Calculated properties

compound  symmetry  theory  calculated band gap [eV]  experiment
SrGeH6  R-3m  DFT-HSE06  1.52  -
MgCrO₄  Cmcm  TASK  2.94  -
CaMgZr₂N₄  R3̄m  DFT-HSE06  1.69  -
RaHfS₃  Pnma  DFT-HSE06  1.81  -
AlTeBr  Pca2₁  DFT-HSE06  3.83  -
Sc₃AsO₆  P3̄  GW (G0W0@r²SCAN)  5.97  -
Te₄IBr  C2/m  DFT-HSE06  0.39  -
NaNi2O4  Pm  DFT-r2SCAN  0.00  -
Lu₂In₄O₉  P3̄c1  DFT-r2SCAN  2.62  -
Na₂ZnSiSe₄  I4̄2m  DFT-HSE06  3.02  -
TiRuTe  F4̄3m  DFT-HSE06  1.67  -
AlGeP  Imm2  DFT-HSE06  1.63  -
Na₆MgCH₄I₈  F4̄3m  G0W0 with spin-orbit coupling  5.68  -
TaO₂F  P4/mmm  DFT-r2SCAN  2.02  TaO2F (perovskite-type with empty A site, Pm-3m): band gap 4.1 eV (powder, diffuse reflectance)
Rb₂(N₃)Br  Pmc2₁  DFT-r2SCAN  4.71  -
TlIn₃I₄  Pm  DD-RSH-CAM with spin-orbit coupling  1.70  -